{"compound": "YbMn2Sb2", "space_group": "P-3m1", "method": "PBEsol", "remark": "not the ground state", "volume [Å³ per atom]": 21.9, "expt.": "volume = 26.35 Å³/atom (diffraction)"}
{"compound": "ZrNbAlC", "space_group": "P6₃mc", "method": "r2SCAN", "volume [Å³ per atom]": 15.8}
{"compound": "NaRa₂O₆Cl", "space_group": "Fm-3m", "method": "PBEsol", "volume [Å³ per atom]": 13.6}
{"compound": "K₂NaBi", "space_group": "P6₃/mmc", "system": "(0001) plane strained biaxially by -1%", "method": "MACE-MPA-0 (machine-learned potential)", "volume [Å³ per atom]": 40.3}
{"compound": "Ba₂AuP", "space_group": "R3m", "method": "optB88-vdW", "volume [Å³ per atom]": 35.6}
{"compound": "Nb₃CuAg", "space_group": "I4mm", "method": "vdW-DF-cx", "volume [Å³ per atom]": 16.4}
{"compound": "L10 PtPd", "method": "LDA", "volume [Å³ per atom]": 14.4}
{"compound": "Pb₄SnS₃Se₂", "space_group": "Imm2", "method": "rev-vdW-DF2", "volume [Å³ per atom]": 28.5}
{"compound": "Mo₅Si", "space_group": "Cmmm", "method": "HSE06", "volume [Å³ per atom]": 14.8}
{"compound": "Al3B2As5", "space_group": "R3m", "system": "+2.4% biaxial strain in the (10-10) plane", "method": "PBEsol", "volume [Å³ per atom]": 19.7}
{"compound": "Li₂ScO₂F", "space_group": "P-3m1", "method": "LDA", "volume [Å³ per atom]": 9.2}
{"compound": "Li₂CdZnP₂", "space_group": "R3m", "method": "PBEsol", "volume [Å³ per atom]": 16.8}
{"compound": "RbCdGaBr₆", "space_group": "P312", "method": "r2SCAN-L", "volume [Å³ per atom]": 34.9}
{"compound": "SrHg₂Al₂", "space_group": "Fmmm", "method": "MS-B86bl", "volume [Å³ per atom]": 23.7}
{"compound": "Lu₂ScBiO₆", "space_group": "R3", "method": "PBEsol", "volume [Å³ per atom]": 13.6}
{"compound": "Ca₃Sn₂GeTe₆", "space_group": "P1", "method": "optB88-vdW", "volume [Å³ per atom]": 32.9}